We ran r2SCAN meta-GGA on Ti4Nb4C4N4H (Imm2) (no spin) and found that its mean atomic volume is 10.0 Å^3/atom.

We ran HSE06 hybrid DFT on trigonal Th2LaCsO6 (No. 164) and found that its net magnetization is 0.00 μB/atom.

We ran r2SCAN, under hydrostatic pressure on cubic Al2BeO4 (No. 227) and found that its bulk modulus from hydrostatic compression is 228 GPa.

When trigonal NiZnMgO3 (No. 156) is calculated with HSE06 hybrid DFT (remark: the magnetic order is undecided), the net magnetization is 0.00 μB/atom.

We ran HSE06 hybrid DFT on Rb(HNO3)3(NO3) (R3) and found that its computed electronic band gap is 5.37 eV.

We ran r2SCAN+rVV10 on orthorhombic NaSi2N3 (No. 44) and found that its net magnetization is 0.00 μB/atom.

We ran r2SCAN meta-GGA on orthorhombic BiZnAgY5 (No. 69) and found that its mean atomic volume is 27.2 Å^3/atom.

We ran r2SCAN meta-GGA on cubic SnGe9Si6 (No. 216) and found that its net magnetization is 0.00 μB/atom.

We ran r2SCAN meta-GGA on a V_O (q = 0) center in rhombohedral Zn3TeO6 (No. 148) and found that its change in total cell magnetization due to one vacancy is 0.00 μB.

We ran r2SCAN meta-GGA on a neutral N vacancy in HfSi2N4 (P-3m1) and found that its change in total cell magnetization due to one vacancy is 0.00 μB.

We ran r2SCAN meta-GGA on tetragonal Tc3Zr4BaSb (No. 129) and found that its computed electronic band gap is 0.00 eV.

We ran r2SCAN meta-GGA on CsTaSe3 (Cmc21) and found that its r2SCAN-calculated ε_inf is 6.72.

When a (112) slab of tetragonal Pb2AuPd5 (No. 123) (slab: large) is calculated with r2SCAN meta-GGA, the adsorption energy E_ads of H at the r2SCAN level is -0.59 eV, the adsorption energy E_ads of S at the r2SCAN level is -0.93 eV and the difference in adsorption energies (H minus S) at the r²SCAN level is 0.34 eV.

When tetragonal Sn3Ba4O10 (No. 139) is calculated with r2SCAN meta-GGA, the bulk modulus is 133 GPa.

We ran r2SCAN+rVV10 on Sr2IrSi (Amm2) and found that its D_calc is 6.02 g/cc, its ΔE vs. competing phases is 62 meV per atom, its E_coh is 4.61 eV atom⁻¹ and its N(EF) is 0.44 per eV per atom.

We ran r2SCAN+rVV10 on tetragonal Mn4Cs2Se5 (No. 87) and found that its net magnetization is 0.00 μB/atom.

We ran r2SCAN meta-GGA on rhombohedral Bi2O3 (No. 167) and found that its D_calc is 9.58 g/cc, its ΔE vs. competing phases is 44 meV per atom and its E_coh is 3.86 eV atom⁻¹. As measured, Bi2O3 (P21/c) has a cohesive energy of 1735.6 kJ/mol (298.15 K, enthalpy of atomisation at 298 K). As measured, Bi2O3 (α (bismite), P21/c) has a density of 9.371 g/cm³ (X-ray).

We ran r2SCAN+rVV10 on hexagonal AlBe2SbTe2 (No. 186) and found that its mean atomic volume is 24.6 Å^3/atom.

We ran r2SCAN meta-GGA on trigonal RuGd2O6 (No. 147) and found that its mean atomic volume is 12.0 Å^3/atom.

When monoclinic Nb4Cu4AgRb2Cs8AsTe20 (No. 5) is calculated with r2SCAN+rVV10, the D_calc is 4.97 g/cc, the ΔE vs. competing phases is 37 meV per atom and the E_coh is 3.44 eV atom⁻¹.

When monoclinic ZrThO4 (No. 13) is calculated with HSE06 hybrid DFT, the computed smallest valence-to-conduction band separation at the same k-point is 6.11 eV.

We ran r2SCAN+rVV10 on orthorhombic In5AgSe8 (No. 51) and found that its bulk modulus is 62 GPa.

We ran HSE06 hybrid DFT on rhombohedral Ba3As2Se6 (No. 161) and found that its computed smallest valence-to-conduction band separation at the same k-point is 2.75 eV and its computed SOC-corrected band gap is 2.64 eV.

We ran r2SCAN+rVV10 on tetragonal Zn2CdMgS4 (No. 82) and found that its D_calc is 3.83 g/cc, its ΔE vs. competing phases is 24 meV per atom and its E_coh is 3.44 eV atom⁻¹.

When triclinic Sn5AlCd5GdSb3As9 (No. 1) is calculated with HSEsol, the computed electronic band gap is 0.52 eV.

We ran r2SCAN meta-GGA on the (132) surface of HfReN3 (Cmcm) and found that its surface formation energy is 1.31 J m-2.

We ran r2SCAN meta-GGA on orthorhombic Fe4MnSi3 (No. 38) (remark: the magnetic order is undecided) and found that its maximum magnetic moment on an individual atom is 3.17 μB, its spontaneous magnetization is 1.32 T, its magnitude of the spin polarisation of the Fermi-level density of states is 54 % and its E(lowest non-FM order) − E(FM) is 1 meV per magnetic atom. As measured, Fe4MnSi3 (alloy, P63/mcm) has a saturation moment per atom of 0.9523 μB (20 K, vibrating-sample magnetometry).

We ran r2SCAN+rVV10 on trigonal AgSO3 (No. 150) and found that its formation enthalpy is -1.01 eV atom⁻¹.

We ran r2SCAN meta-GGA on Bi4MgO8 (P-1) and found that its computed electronic band gap is 1.09 eV.

We ran r2SCAN meta-GGA on monoclinic Ca3Ba2Si2N6 (No. 12) and found that its mean atomic volume is 16.2 Å^3/atom.

We ran r2SCAN meta-GGA on RhSnSb (F-43m) and found that its net magnetization is 0.00 μB/atom.

We ran r2SCAN+rVV10 on tetragonal Al4CoCs2Si2 (No. 139) and found that its mean atomic volume is 23.2 Å^3/atom.